Computed values

WSeTe (P-3m1, No. 164), isolated sheet, 3 layers by HSE06@PBE => calculated Eg (direct) 1.340 eV
indium antimonide (Cmcm, No. 63), Zn_In center (next to 6 Sb), 1 in 12 by WC => density of states N(E) averaged over approximately EF ± 0.4 eV 0.400 states/eV per atom
NaPd3 (I4/mmm, No. 139), (100) surface, 3.9 Å film by PBE => density of states N(E) averaged over approximately EF ± 0.2 eV 1.030 states/eV per atom
Si3CO8 (C2, No. 5), Al_Si center (site 2 of 2), 1 in 12 by PBEsol => unit-cell parameter a 6.616 Å, b 6.616 Å, unit-cell edge length c 6.523 Å, avg. dopant–NN distance (4 neighbors) 1.747 Å, change in average atomic volume 1.640 %
Zn3PbSn2P6 (P-4m2, No. 115), S_P center (site 2 of 3), 1 in 12 by PET-OMAD-S (machine-learned potential) => substitutional energy -0.3 eV
W2MoS5Se (Cm, No. 8), isolated sheet, 1 layer by rev-vdW-DF2 => calculated Eg (direct) 1.806 eV
β-NaFeO2-type magnesium silicon nitride, C_N center (site 1 of 2), 1 in 16 by LDA => substitutional energy 4.9 eV
HfTiSe4 (P-3m1), Zr substituting for Ti, 1 in 4 by MACE-MPA-0 (machine-learned potential) (remark: doubtful: it includes the strain energy of another functional's geometry) => substitutional energy -0.7 eV
ordered Si0.375Ge0.625 (P-43m, No. 215), Bi_Ge center (next to 4 Ge), 1 in 20 by PBEsol => substitutional energy 1.4 eV
HfGeTi2O8 (P3, No. 143), N_O center (next to 1 Hf and 1 Ti), 4.17% N by vdW-DF-C09 => total magnetic moment per cell 1 μ_B, largest local magnetic moment (spin contribution) 0.726 μ_B
BiSbTe3, As substituting for Te (next to 2 Bi and 1 Sb) in a sheet, 1 in 12 by optB88-vdW => work function Φ 5.3 eV
LaSbTe (P4/nmm) by PBEsol => unit-cell parameter a 4.358 Å, unit-cell edge length c 9.446 Å, ρ_calc 7.188 g/cm³, average nearest-neighbor distance 3.166 Å, minimum interatomic distance 3.082 Å; vs measured: a = 4.44 Å
Sc2Nb2AuAg (Cm, No. 8), (010) surface, 9.1 Å film by PBE => surface energy 1.5 J m⁻²
HfSn2S3Se3, isolated sheet by LAK (remark: doubtful: it includes the strain energy of another functional's geometry) => ΔE_mix vs. isostructural 2D SnSSe and 2D HfSSe 9.300 meV atom⁻¹
LaTaO4 (Cmc21), (010) surface, 22.5 Å film by PBE => surface energy 0.7 J m⁻²
Ga3AlAs4 (Cm) by HSE06@PBE => calculated Eg (direct) 1.115 eV; vs measured: Ga0.75Al0.25As (alloy, F-43m): band gap 1.81 eV (film, 300 K, direct, reflectivity)
InGaNAs (R3m, No. 160), (11-20) surface, 7.4 Å film by LDA => CBM depth below vacuum 4.6 eV
ordered W0.75Mo0.25Si2 (Pmmm, No. 47), Ge_Si center (next to 5 Si and 5 W), 1 in 16 by r²SCAN => density of states N(E) averaged over approximately EF ± 0.4 eV 0.111 states/eV per atom
MnFePd3Ni3 (P-4m2, No. 115), neutral Vac_Ni center (next to 4 Fe, 4 Ni and 4 Pd), 32-atom cell by PBEsol => average nearest-neighbor outward relaxation at the defect site -0.021 Å, displacement d_max of the most displaced host atom 0.078 Å
In2Ga4P2SbAs3 (P1) by PET-OMAD-S (machine-learned potential) => aggregate compressional wave velocity VP 4.450 km/s, shear sound speed (polycrystalline) 2.471 km/s, Debye temperature from elastic constants 282.4 K
ZrPI (P3m1) by PBE+D3(BJ) => volume per atom 26 Å3/atom
Al7P3SbAs3 (P1, No. 1) by PBE => hole effective mass (harmonic mean over directions) 0.334 m0, ΔE_mix vs. C2 Al7P3As4 and C2 Al7P3Sb4 6.978 meV atom⁻¹
LaRu2Si2 (I4/mmm, No. 139), (100) surface, 4.2 Å film by PBEsol => work function Φ 4.2 eV
matlockite PbFCl, (100) surface, 8.1 Å film by HSE06@PBE => valence band maximum below the vacuum level 7.5 eV